DFT results

| crystal | symmetry | case | observed | functional | remark | result |
|---|---|---|---|---|---|---|
| monoclinic AlB5N6 | Cm, No. 8 | +0.8% biaxial strain in the (001) plane | - | MACE-MPA-0 (machine-learned potential) | - | energy difference ΔE with respect to the unstrained lattice 2.087 meV/atom; average in-plane normal stress (+ tensile, − compressive) 6.149 GPa |
| trigonal ordered Ge0.75Si0.25 | P3m1, No. 156 | +5.4% shear strain between [1-100] and [0001] | - | optB86b-vdW | without LO-TO splitting | highest phonon wavenumber at q = 0 (without LO–TO splitting) 386 1/cm |
| Sr2Mn2Ni5F18 | P-1 | - | - | PBE+U | - | computed k-mesh bandgap (can be wider than the actual bandgap, values under 0.1 eV given as 0) 3.96 eV |
| trigonal lanthanum lutetium oxide | P3m1, No. 156 | - | LaLuO3 (perovskite, Pnma): optical gap = 5.6 eV | hybrid DFT (HSE06) | - | computed energy band gap 5.8 eV |
| tetragonal CdMnBi2 | P4/nmm, No. 129 | - | - | MACE-MPA-0 (machine-learned potential) | - | enthalpy of formation 0.2 eV/atom |
| rhombohedral ZrSi3C2Ge2 | R3m, No. 160 | at 4 GPa | - | BLYP | - | electronic DOS in a window of about ±0.2 eV centered on the Fermi energy 0.366 states/eV per atom |
| trigonal In3N2P | P3m1, No. 156 | - | - | DFT-PBEsol | - | V/N 18 Å3/atom |
| hexagonal LaGa2 | P6/mmm, No. 191 | - | volume = 23.71 Å³/atom (diffraction) | DFT-PBEsol | - | V/N 23 Å3/atom |
| orthorhombic BaSrTiSnO6 | Pmmm, No. 47 | - | - | DFT-PBE | - | longest O–neighbour distance in the first coordination sphere 2.083 angstrom |
| orthorhombic ZnPbZr2S6 | Pmm2, No. 25 | - | - | DFT-PBEsol | - | CBM effective mass 0.65 m₀ |
| germanium monotelluride | - | nanosheet | - | hybrid DFT (HSE06) | - | computed energy band gap 0.9 eV |
| rhombohedral InBPSb | R3m, No. 160 | - | - | DFT (r2SCAN) | - | c33 189.0 GPa; c44 40.11 GPa; Poisson's ratio (Hill) 0.235; estimated Vickers hardness (empirical correlation) 7.452 GPa; longitudinal sound velocity vl (polycrystalline) 5.200 km s⁻¹; transverse acoustic velocity vT in polycrystalline form 3.060 km s⁻¹ |
| trigonal Li2InGa2As | P3m1, No. 156 | - | - | DFT-PBEsol | - | enthalpy of formation -0.2 eV/atom |
| tetragonal tungsten triselenide | P4/nmm, No. 129 | - | - | DFT-PBE | doubtful | V/N 37 Å3/atom |
| Rh2O3(II)-type indium sesquioxide | - | - | a = 7.929, b = 5.482, c = 5.59 Å (powder, on the paper's own axes); In2O3 (bixbyite, Ia-3): density = 7.17 g/cm³ (theoretical (X-ray) density) | DFT-PBE | - | ρ 7.178 g/cm³; average nearest-neighbor distance ⟨dNN⟩ 2.170 angstrom; a 8.085 angstrom; cell length b 5.591 angstrom; cell length c 5.683 angstrom; minimum distance from In to any other atom 2.163 angstrom |
| HfZrGe2O8 | C2/m | - | - | DFT-PBEsol | doubtful | CBM effective mass 1.01 m₀ |
| rhombohedral ordered In0.5Ga0.5Te | R3m, No. 160 | - | - | PBE+D3(BJ) | - | minimum optical phonon frequency ω_min at the Γ point (imaginary modes negative) 38.24 1/cm |
| trigonal YGe2SbTe5 | P3m1, No. 156 | -1.5% biaxial strain in the (0001) plane | - | GLLB-SC | - | computed Eg^dir 0.891 eV |
| Pb6SnSe7 | R-3 | - | - | SevenNet-0 (machine-learned potential) | without LO-TO splitting | highest phonon wavenumber at q = 0 (without LO–TO splitting) 122 1/cm |
| MoSTe | - | nanosheet | - | DFT-PBEsol | - | minimum optical phonon frequency ω_min at the Γ point (imaginary modes negative) 162.0 1/cm |
| tetragonal HfSnO4 | I4_1/amd, No. 141 | - | - | PBE0 | - | computed energy band gap 4.8 eV |
| rhombohedral lanthanum scandate | R-3c, No. 167 | - | LaScO3 (Pnma): band gap = 6.0 eV (onset of optical conductivity) | DFT (r2SCAN) | - | computed energy band gap 4.6 eV |
| rhombohedral ordered Hf0.2Ti0.8N | R-3m, No. 166 | +1.5% uniaxial strain along [11-20], other dimensions held | - | r2SCAN+D3(BJ) | - | electronic DOS in a window of about ±0.2 eV centered on the Fermi energy 0.411 states/eV per atom |
| trigonal Ga5AlN6 | P3m1, No. 156 | -1.2% biaxial strain in the (10-10) plane | - | DFT (r2SCAN) | - | static dielectric constant ε0 9 |